At the DFT-PBEsol level, Sr₂TiZrO₆ (P4/mcc, no. 124) shows a theoretical band gap of 2.6 eV.

According to PBEsol+D3(BJ), In4GaSbAs4 (Imm2) has an E_f of -0.1 eV per atom.

In experiments on Sc3GaC (Pm-3m), a = 4.47 Å (powder). At the DFT-PBE level, Sc₃GaC (Pm-3m, no. 221) shows a unit-cell parameter a of 4.483 Å.

At the PBEsol+U level, FeTeS (Pmn2₁, no. 31) shows a hole effective mass m_h* harmonically averaged over directions of 0.409 m_e.

According to DFT-PBEsol, a (110) slab of CoNiAl₂ (P4/mmm, no. 123) (8.0 Å film) has a γ_surf of 2.0 J m⁻².

At the SCAN level, fluorine substituting for oxygen (F_O) (site 2 of 3) in tantalum(V) oxide (Cmmm, no. 65) (20% F) shows a M_tot per cell of 0.920 μB and a maximum spin magnetic moment on a single atom of 0.583 μB.

At the PBE+D3(BJ) level, platinum substituting for tin (Pt_Sn) in NbSnTe₄ (P2/m, no. 10) (1 in 4) shows a substitution energy E_sub of -0.1 eV.

At the optB88-vdW level, a neutral vacant sulfur site (Va_S) (site 4 of 4) in Mo₃ReS₈ (Pmm2, no. 25) (24-atom cell, from the pure elements) shows a defect formation enthalpy ΔH_f of 2.1 eV.